Computed values

compound	space group	system	method	remark	volume per atom [Å3/atom]	measured
trigonal GaAl3B2N6	P3m1	under 10 GPa pressure	DFT-PBEsol	-	8.8	-
tetragonal NbIrGa5	P4/mmm	under 5 GPa pressure	DFT (r2SCAN)	-	15.8	-
tetragonal CuGe4Se3Te2	I4mm	under 4 GPa pressure	PET-OMat-S (machine-learned potential)	-	22.0	-
orthorhombic MoPtCo	Cmmm	-	HISS+SOC	-	13.7	-
cubic PtZn7	Fm-3m	(110) biaxial strain, ε = +1.5%	DFT (r2SCAN)	doubtful: the k-mesh, or the interpolation on it, may be too coarse	14.3	-
trigonal Hg4Zn2Se5Te	P3m1	-	Stillinger-Weber (force field)	-	27.0	-
orthorhombic SrCaF4	Cmcm	-	DFT-PBEsol	-	17.6	-
bcc SF6	Im-3m	-	r2SCAN+D3(BJ)	doubtful: two programs disagree under rev-vdW-DF2	13.1	SF6 (C2/m): volume 12.64 Å³/atom (diffraction)
triclinic Cs2SnPbSe6	P1	-	hybrid DFT (HSE06)	doubtful: it relaxed to a cell whose proportions differ from the given one's by over 8%	38.0	-
hexagonal FeCN2	P6_3/mmc	-	mBEEF	not the ground state	10.6	volume 10.87 Å³/atom (293 K, diffraction)
orthorhombic Sc4Y3Te	Cmmm	-	DFT-PBEsol	-	28.2	-
orthorhombic VNb	Pmm2	-	DFT (r2SCAN)	-	15.7	-
orthorhombic ZrNiGe	Pnma	uniaxial strain ε = -1% along [010]	DFT (r2SCAN)	-	15.5	-
monoclinic In2AlGa2P4As	Cm	uniaxial strain ε = +2.4% along [100]	PET-OMat-S (machine-learned potential)	-	23.8	-
tetragonal MnFe2Pt2Co	P4/mmm	-	PET-OMat-S (machine-learned potential)	-	13.5	-
CO2	P42/mnm	started as P41212	DFT (LDA)	-	12.2	CO2 (Pa-3): volume 14.82 Å³/atom (150 K, diffraction)
monoclinic Sr2Ni2As2N	C2/m	uniaxial strain ε = +2% along [001]	DFT-PBEsol	-	18.4	-
orthorhombic MgPbSn2Te4	Imma	62% unlike-species pairs, Imma ordering	DFT (r2SCAN)	-	31.7	-
rhombohedral Cd6HgTe7	R3m	-	DFT-PBEsol	-	34.4	-
trigonal FrRbNaSb	P-3m1	-	DFT-PBEsol	-	43.4	-
orthorhombic MnCd7SeTe7	Pmm2	-	SevenNet-0 (machine-learned potential)	-	34.8	-
trigonal Ga6NP4As	P3m1	-	DFT (r2SCAN)	-	19.1	-
tetragonal LaZnAlGaPb	P4mm	-	DFT-PBEsol	-	22.3	-
monoclinic YFeIn	C2/m	under 2 GPa pressure	MACE-MPA-0 (machine-learned potential)	-	21.1	-
tetragonal RhPdBi	P4/nmm	-	DFT (r2SCAN)	-	18.8	-
BePbN2	I-42d	-	DFT (r2SCAN)	-	11.9	-
tetragonal SrAg4Ge3	P4/mmm	-	hybrid DFT (HSE06)	-	20.9	-
cubic Ba2IrS6	Fm-3m	-	DFT-PBEsol	-	21.2	-
cubic Mn2Co21B6	Fm-3m	(001) biaxial strain, ε = +1.5%	PET-OMat-S (machine-learned potential)	-	9.8	-
monoclinic ZrPtSn2S8	C2/m	-	DFT (r2SCAN)	-	22.9	-
orthorhombic Ti3VMo4Pd4	Amm2	-	DFT-PBEsol	-	14.9	-
cubic Hf3AuN	Pm-3m	(110) biaxial strain, ε = +2%	r2SCAN+D3(BJ)-ATM	-	17.1	-